With r2SCAN+rVV10, we obtain for YTl3Sb2Te6 (space group C2/m, no. 12) a heat of formation of -0.57 eV atom⁻¹.

With DFT-r2SCAN, we obtain for the Mg-Au-Al compound Mg2AuAl3 (space group P63/mmc, no. 194) a closest Al–Al contact distance of 2.61 Å, a closest Au–Al contact distance of 2.65 Å and a closest Mg–Al contact distance of 3.08 Å.

Calculations on Co2Ti3SbP6O24 (space group P1, no. 1) with r2SCAN+U yield an effective electron mass at 6° to the [111] direction of 19 m0.

Calculations on C6H8ClN3O5 (space group P-1, no. 2) with r2SCAN+rVV10 shifted to the HSE06 gap yield an index of refraction at 24° to the a-axis for a wavelength of 589 nm of 1.54, a n(589 nm) at 37° from c of 1.84 and a n(589 nm, E nearly ⊥ ac) of 1.95.

Calculations on Zn3Ga13 (space group Cm) with DFT-r2SCAN yield a heat of formation of 0.10 eV atom⁻¹.

Calculations on the Mg-Al compound Mg5Al9 (space group R-3m, no. 166) with DFT-r2SCAN yield a ρ × λ (worst axis) of 13.0 ×10⁻¹⁶ Ω m².

With DFT-r2SCAN, we obtain for Ga2CsH3P2O10 (space group P21/c, no. 14) a heat of formation of -2.05 eV atom⁻¹.

Calculations on manganese chromium niobium oxide (Mn3Cr3Nb2O16) (space group P1, no. 1) with r2SCAN+U yield a density of states effective mass for electrons of 4.5 m0, a NC (300 K) of 2.4e+20 cm^-3, an energy separation to the next conduction band of the same spin of 0.84 eV, a separation between the spin-up and spin-down conduction band minima of 1.52 eV, an effective mass of holes of 6.4 m0 and a m*_DOS,h of 4.0 m0.

With DFT-r2SCAN, we obtain for Tb2Ni2Al (space group Immm) an average volume per atom of 18.6 Å^3/atom.

With r2SCAN+U, we obtain for MnY2SbO7 (space group Imma, no. 74) a calculated smallest valence-to-conduction band separation at the same k-point of 0.42 eV and a calculated band gap including spin-orbit coupling of 0.40 eV.

With r2SCAN shifted to the HSE06 gap, we obtain for cesium barium neptunium oxide (CsBaNpO4) (space group I4mm, no. 107) an ordinary refractive index at 589 nm of 1.93 and a c-axis refractive index at 589 nm of 2.01.

With r2SCAN+U, we obtain for Ba2FeReO6 (space group I4/mmm) a total magnetic moment per atom of 0.30 μ_B/atom. Measurements on it find a saturation moment per atom of 0.3 μB (high-field magnetization).

With DFT-r2SCAN, we obtain for strontium magnesium gallium silicide (SrMgGa2Si) (space group Imm2, no. 44) a spectral position of the reflectivity minimum of 690 nm and a minimum reflectance of the dip of 47 %.

With GW (G₀W₀@r2SCAN), we obtain for cubic BAs (space group F-43m, no. 216) a calculated smallest valence-to-conduction band separation at the same k-point of 4.29 eV, a Z_VBM of 0.81, a QP renormalization factor Z_CBM of 0.82, a calculated band gap including spin-orbit coupling of 2.00 eV and a calculated direct gap Eg,dir with spin-orbit coupling included of 4.09 eV. When it is measured, the smallest direct gap is 4.12 eV (298 K, ellipsometry) and the band gap is 1.82 eV (cubic (zinc blende), single crystal, 300 K, UV-visible absorption).

With r2SCAN+rVV10 shifted to the HSE06 gap, we obtain for Cd2GeTe4 (space group I-4, no. 82) an ordinary refractive index at 589 nm of 3.92 and a c-axis refractive index at 589 nm of 4.15.

Calculations on the Y-Pd-Ag compound YPd2Ag (space group P4/mmm, no. 123) with DFT-r2SCAN yield a K0 of 118 GPa.

With r2SCAN+U+rVV10, we obtain for thallium iron chloride (TlFe2Cl8) (space group C2/m, no. 12) an effective mass mn* for electrons 5° away from the c axis of 2.6 m0, a conduction-band effective mass 5° off the bc-plane normal of 13 m0 and a b-axis electron effective mass of 20 m0.

Calculations on RuRh4In5 (space group P4/mmm) with DFT-r2SCAN yield a stiffness coefficient c11 of 233 GPa, a stiffness coefficient c12 of 154 GPa, a stiffness coefficient c13 of 134 GPa, a stiffness coefficient c33 of 254 GPa, a stiffness coefficient c44 of 90.1 GPa and a stiffness coefficient c66 of 93.2 GPa.

With r2SCAN+rVV10, we obtain for C16H13IN2S (space group P-1, no. 2) a density of states effective mass for electrons of 6.3 m0, a NC (300 K) of 4e+20 cm^-3, a spacing of the two lowest CBs of 0.20 eV, an effective mass of holes of 16 m0, a m*_DOS,h of 11 m0 and an effective density of states in the valence band at 300 K of 9e+20 cm^-3.

With r2SCAN+U, we obtain for calcium gallium molybdenum oxide (CaGa2MoO6) (space group C2/c, no. 15) a mh at 3° to [001] of 2.1 m0, a b-axis hole effective mass of 18 m0 and an effective hole mass along a direction tilted 3° from the normal to the b–c plane of 19 m0.

Calculations on the Mg-In-Ga compound MgIn2Ga6 (space group P6/mmm, no. 191) with DFT-r2SCAN yield an average volume per atom of 21.4 Å^3/atom.

With DFT-r2SCAN, we obtain for copper indium chromium sulfide (CuInCr4S8) (space group R3m, no. 160) a slope of ln(magnetic moment) vs. ln(volume) of 0.49 and a bulk modulus B of 88.1 GPa.

With r2SCAN+rVV10, we obtain for calcium lanthanum yttrium selenide (CaLaY2Se4) (space group P2/m, no. 10) a La 5d electron count per atom (filled states) of 2.3, a La 4f electron count per atom (filled states) of 0.2, a La 4f-band center vs. EF (occupied states) of -2.44 eV, an Y 4d electron count per atom (filled states) of 2.1, a Se 4p electron count per atom (filled states) of 4.7 and a Se 4p-band center vs. EF (occupied states) of -4.89 eV.

With DFT-r2SCAN, we obtain for La2ZrRh4As3 (space group P-4m2) a Bader volume averaged over La sites of 20.9 Å³, a Bader volume averaged over Zr sites of 14.7 Å³, a Bader volume averaged over Rh sites of 19.5 Å³ and a Bader volume averaged over As sites of 19.0 Å³.